Computed values

- defect stannite ZnGa2S4(1 0 1), slab thickness = 9.3 Å: HSE06+D4 ionization energy 7.01 eV
- ordered Mg0.5Cd0.5Se(11-20) (P3m1), slab thickness = 4.3 Å: PBEsol ionization energy 6.22 eV
- rutile-type SiO2(1 0 0), slab thickness = 12.7 Å: PBE ionization energy 8.52 eV; vs expt.: SiO2 (amorphous): ionisation energy = 9.4 eV
- LiAlS2(11-20) (P3m1), slab thickness = 7.5 Å: HSE03 ionization energy 6.73 eV
- ordered AlP0.2As0.8(1 0 0) (Imm2), slab thickness = 8.0 Å: PBE ionization energy 5.44 eV
- SrLaI4(0 0 1) (C2/c), slab thickness = 12.4 Å: PBEsol ionization energy 2.69 eV
- ordered In0.75Ga0.25Se0.75S0.25 (Pm), isolated sheet, layer count 1: r2SCAN+rVV10 (remark: doubtful) ionization energy 6.34 eV
- LiBC(11-20) (P63/mmc), slab thickness = 4.1 Å: PBE0@PBE ionization energy 4.38 eV
- cubic AlSb(1 1 0), slab thickness = 4.4 Å: LDA ionization energy 5.34 eV; vs expt.: ionisation energy = 5.22 eV ((110) face)
- diamond cubic Si (Fd-3m), (111) surface, 15.7 Å film, hydrogen-capped: PBE ionization energy 4.75 eV
- GaAlO3(10-11) (R-3), slab thickness = 12.1 Å: PBEsol ionization energy 7.09 eV
- ordered Sb2S0.5Se0.5Te2 (C2/m), isolated sheet, 2L: r2SCAN+D3(BJ) ionization energy 4.82 eV
- MgO(1 0 0) (P42/mnm), slab thickness = 8.3 Å: PBE ionization energy 5.49 eV; vs expt.: MgO (rock-salt, Fm-3m): ionisation energy = 6.7 eV ((100) face)
- chalcopyrite CuGaSe2(1 1 0), slab thickness = 8.0 Å: PBE ionization energy 5.15 eV
- BP, sheet: r2SCAN ionization energy 5.25 eV
- ordered Hf0.25Zr0.5Ti0.25Se2 (P2/m), isolated sheet, 2L: r2SCAN+rVV10 ionization energy 5.78 eV
- InGaAsSb (P3m1), (11-20) surface, 8.5 Å film: LDA ionization energy 5.05 eV
- YNbO4 (P2/c), (001) surface, 7.9 Å film: PBE0@PBE ionization energy 8.78 eV
- θ-Al2O3(1 1 0) (C2/m), slab thickness = 11.3 Å: PBEsol ionization energy 5.55 eV
- BiSb3Te6 (Pm), isolated sheet, 2L: PBE+D3(BJ) ionization energy 4.74 eV
- ordered InSe0.5S0.5 (R3m), isolated sheet, 3L: PBE0@PBE (remark: doubtful) ionization energy 6.14 eV
- WO2F2 (Pmc21), sheet, 2 layers: PBE ionization energy 8.83 eV
- ScN, slab cut parallel to the (001) plane, ca. 14 Å thick: r2SCAN ionization energy 3.73 eV
- zinc-blende HgSe(1 1 0) (F-43m), slab thickness = 4.3 Å: r2SCAN+rVV10 ionization energy 5.56 eV; vs expt.: HgSe (F-43m): ionisation energy = 5.8 eV (photoelectric threshold)